Q: What does strained cells' stresses (r²SCAN+rVV10) give for chalcopyrite copper aluminum ditelluride (temperature: 600, carriers: electrons, doping: 19)?
A: The longitudinal modulus, as AMSET was given it is 95 GPa.

Task: estimate the r²SCAN with the coupling to phonons result for Sc3Ni2Zn3 (space group P-62m).
Answer: Sommerfeld coefficient γ in r2SCAN 20.71 mJ/(mol K²)

Q: What does r2SCAN give for Zn2MgS3 (space group Cmc21)?
A: The formation energy is -1.2 eV/atom.

In experiments on Fe7C3 (Pnma), the volume is 9.31 Å³/atom (diffraction).
Task: estimate the r2SCAN result for Fe7C3 (space group P63mc).
Answer: volume 9 Å³/atom